DFT results

Formula & Symmetry & System & measured & Method & Remark & Result \\
\hline
CaPdAs2 & Cmcm & (001) facet, 9.3 Å film & - & optB88-vdW & - & electron work function 4.17 eV \\
Ba2TlNbO6 & I4/m & - & - & DFT-r2SCAN & - & unit-cell parameter a 5.939 Å; unit-cell edge length c 8.480 Å \\
NbPt2 & Immm & Cd_{Nb} center, 1 in 9 & - & DFT-PBEsol & - & DOS near EF (about ±0.4 eV) 0.609 states/eV per atom \\
Ga6NP5 & P3m1 & Va_{P}^{0} center (site 3 of 5), 48-atom cell & - & PBEsol+D3(BJ) & doubtful: the moment doesn't fit the electron count, so bands are partly filled on this k-mesh & M_tot per cell 0.778 μB; maximum local spin moment 0.076 μB \\
IrRh2CoAl4 & R-3m & - & - & SevenNet-0 (machine-learned potential) & - & elastic stiffness constant C44 28.28 GPa; Poisson's ratio (Voigt–Reuss–Hill average) 0.414; vL (polycrystal) 5.218 km s⁻¹; transverse elastic wave velocity in the polycrystal 1.995 km s⁻¹; Debye temperature derived from elastic moduli 285.1 K \\
CoAg2Al2 & I4mm & - & - & optB88-vdW & - & DOS near EF (about ±0.2 eV) 0.483 states/eV per atom; spin polarization ratio near the Fermi energy -0.24 %; maximum local spin moment 0.463 μB \\
BaCaZn & P4/nmm & (101) facet, 11.1 Å film & - & DFT-HSE06 & - & calculated Eg 0.00 eV \\
ordered Hf0.5Ti0.5O2 & I4_1md & - & HfTiO4 (orthorhombic alpha-PbO2 type, disordered, Pbcn): formation enthalpy -2034 kJ/mol (powder, 298 K, oxide-melt solution calorimetry with tabulated oxide enthalpies) & TPSS & doubtful: it includes the strain energy of another functional's geometry & E_form -3.29 eV atom⁻¹ \\
Ta2Ir2AlSb & I-42d & - & - & DFT-r2SCAN & doubtful & average electron effective mass 0.29 mₑ \\
Ir2Pt6GeSi7 & Pm & Va_{Si}^{0} center (site 2 of 7), 32-atom cell & - & DFT-r2SCAN & - & DOS near EF (about ±0.4 eV) 0.233 states/eV per atom \\
ZrSSe & P2/m & neutral S vacancy, 24-atom cell & undoped ZrSSe (alloy, P-3m1): band gap 1.32 eV (optical absorption) & DSH & - & calculated largest eigenvalue gap in the neighborhood of the Fermi level 1.367 eV; calculated occupied-unoccupied gap 0.000 eV \\
MgHg2Te3 & Imm2 & (010) facet, 13.8 Å film & - & HLE16 & - & calculated Eg 1.41 eV \\